First-principles data

crystal & symmetry & system & theory & remark & theoretical minimum direct energy gap [eV] & observed \\
\hline
orthorhombic PbBeF$_4$ & Pnma & at 0.5 GPa & DFT (LDA) & - & 5.021 & - \\
rhombohedral Ga$_2$InBiO$_6$ & R3 & +3.6% shear strain between [1-100] and [0001] & DFT-PBE & - & 2.485 & - \\
cubic CdY$_2$Se$_4$ & Fd$\bar{3}$m & on the lattice of Y2ZnSe4 & HSE06@PBE & - & 1.391 & - \\
hexagonal ScAuO$_2$ & P6$_3$/mmc & +3% biaxial strain in the (0001) plane & GW (G0W0@PBE) & doubtful: the step to a band edge, which was taken from another method's bands, may not hold here & 3.443 & - \\
trigonal Cd$_2$SeTe & P3m1 & +3% biaxial strain in the (0001) plane, other dimensions held & PBE+D3 & - & 0.197 & - \\
GeSi2O6 & C222 & -2.25% uniaxial strain along [001] & HSE06@PBE & - & 6.662 & - \\
elpasolite (dipotassium sodium hexafluoroaluminate) & - & +2% biaxial strain in the (110) plane & DFT-PBEsol & - & 6.828 & - \\
rhombohedral Si$_2$O$_3$H$_2$ & R$\bar{3}$ & +2.4% uniaxial strain along [0001], other dimensions held & HSE06@PBE & - & 8.304 & - \\
Li2TaAsO6 & R3 & - & PW91 & - & 3.152 & - \\
stannite-type HgCu$_2$GeS$_4$ & - & - & mBJ & - & 0.608 & HgCu2GeS4 (high-temperature orthorhombic, Pmn21): band gap 1.6 eV \\
wolframite-type scandium tantalate & P2/c & -1.5% uniaxial strain along [100], other dimensions held & DFT-PBE & - & 4.113 & - \\
tetragonal ScMgS$_2$I & I$\bar{4}$m2 & on the lattice of MgScSe2I & DFT-PBEsol & - & 1.933 & - \\
monoclinic silver carbonate (Ag$_2$CO$_3$) & C2/m & - & HSE06@PBE & - & 1.989 & - \\
orthorhombic ZrHfSi$_2$O$_8$ & Cmm2 & on the lattice of HfZrTi2O8 & PBE0 & - & 5.093 & - \\
8H-ZnS & P63mc & - & WC & - & 2.079 & band gap 3.83 eV (8H) \\
cubic LiNaSiH$_6$ & F$\bar{4}$3m & +1% uniaxial strain along [111] & GW (G0W0@PBE) & - & 4.211 & - \\
tetragonal SnZnO$_2$ & P4mm & - & HSE06@PBE & - & 2.434 & - \\
PtSnS$_2$Se$_2$ & - & freestanding sheet & DFT-PBE & - & 1.211 & - \\
orthorhombic yttrium niobate (YNbO$_4$) & Cmmm & - & HSE06@PBE & - & 4.452 & YNbO4 (monoclinic fergusonite, C2/c): band gap 4.55 eV (powder, UV-vis diffuse reflectance) \\
monoclinic LaAsS$_3$ & P2$_1$/m & - & DFT-r2SCAN & - & 1.696 & - \\
orthorhombic PZT 50/50 (Pb$_2$ZrTiO$_6$) & Amm2 & - & DFT-HSE06 & - & 3.928 & - \\
trigonal ZnCd$_2$Se$_3$ & P3m1 & - & HSE06@PBE & - & 1.338 & ZnCd2Se3 (alloy, P63mc): band gap 1.99 eV (295 K, photoluminescence) \\
MgSiO3 & R32 & - & PBE0@PBE & - & 8.017 & MgSiO3 (enstatite, Pbca): band gap 8.8 eV (300 K, normal-incidence specular reflectance) \\
RbKAl2H8 & Cmmm & - & DFT-PBEsol & - & 2.324 & - \\
ZrTi3O8 & Cmmm & +4.5% shear strain between [100] and [010] & PBE0 & - & 4.570 & - \\
trigonal RbCs$_5$F$_6$ & P$\bar{3}$m1 & - & HSE06@PBE & - & 7.781 & - \\
rhombohedral Al$_3$GaO$_6$ & R3 & - & PBE0@PBE & - & 7.435 & Al3GaO6 (alloy, R-3c): band gap 7.88 eV (film, XPS energy-loss onset) \\
tetragonal Hf$_2$InKO$_6$ & P4/mmm & - & DFT-PBE & doubtful: the gap is so narrow that the bands may be crossed or inverted & 0.388 & - \\
rhombohedral HfAl$_2$CaO$_6$ & R32 & - & HSE06@PBE & - & 5.746 & - \\
orthorhombic magnesium silicon nitride & - & - & PBE0@PBE & - & 6.472 & MgSiN2 (Pna21): smallest direct gap 6.35 eV (film, optical transmittance) \\
vacancy-ordered double perovskite cesium tin(IV) iodide & - & -2.25% uniaxial strain along [111] & DFT (LDA) & doubtful: the gap is so narrow that the bands may be crossed or inverted & 0.059 & - \\
monoclinic Cd$_8$S$_5$Se$_3$ & Pm & +1% uniaxial strain along [001], other dimensions held & HSE06@PBE & - & 1.737 & - \\